First-principles data

With PET-OMAD-S (machine-learned potential), we obtain for CaLiAs [P-62m] an elastic tensor component C44 of 43.95 GPa.

With PW91, we obtain for delta-TaN a cell volume per atom of 10.8 Å3/atom. Experiment gives TaN (P6/mmm) a volume of 11.28 Å³/atom (diffraction).

Calculations on PdNiGe2 [P4mm] with MACE-MPA-0 (machine-learned potential) yield a shear modulus (VRH average) of 25.19 GPa, an E_Hill of 70.05 GPa, an isotropic Poisson ratio (VRH) of 0.390, a longitudinal sound speed in the polycrystalline material of 4.007 km s⁻¹, a speed of sound (shear waves, polycrystal) of 1.699 km s⁻¹ and a Debye temperature from elastic constants of 233.1 K.

Calculations on W2MoS9 [Cmmm] with DFT-PBE yield a DOS within ~0.4 eV of EF of 0.604 states/eV per atom.

Calculations on V3MoO6 [R3] with DFT-PBEsol yield a magnetization M of 0.31 μB per atom.

With DFT-PBEsol, we obtain for LuRe6Sn6 [P6/mmm] (+2.4% biaxial strain in the (0001) plane) a DOS within ~0.4 eV of EF of 0.932 states/eV per atom and an avg. in-plane stress (+ = tension) of 7.397 GPa.

With DFT-PBEsol, we obtain for K2TiO3 [Immm] a bulk modulus B of 72 GPa.

With HSE06@PBE, we obtain for ordered In0.5Ga0.5AlSe3 [Cm] (-1.2% (001) biaxial strain) a calculated direct band gap of 2.097 eV.

With DFT-PBE, we obtain for PtNi3Ge2Si2 [Pm] (+1.5% (100) biaxial strain) a cell length a of 5.353 angstrom, a cell length b of 3.521 angstrom, a c-axis lattice parameter of 5.948 angstrom, a ρ_calc of 8.482 g/cm^3, an average nearest-neighbor distance ⟨dNN⟩ of 2.370 angstrom and a shortest Pt nearest-neighbour distance of 2.478 angstrom.

Calculations on ilmenite TiFeO3 (+2.4% biaxial strain parallel to (0001), zero out-of-plane strain) with DFT-PBE yield a magnetization M of 0.80 μB per atom.

With DFT-r2SCAN, we obtain for Cd4ZnHgTe6 [Pm] ([010] axis strained uniaxially by +0.75%) a cell length a of 7.922 angstrom, a cell length b of 4.616 angstrom, a c-axis lattice parameter of 11.22 angstrom, a ρ_calc of 5.994 g/cm^3, an average nearest-neighbor distance ⟨dNN⟩ of 2.777 angstrom and a shortest Te nearest-neighbour distance of 2.659 angstrom.

Calculations on dhcp Au ([0001] axis strained uniaxially by -0.75%) with TPSS yield a mean carrier speed at the Fermi energy of 13.12 10⁵ m/s.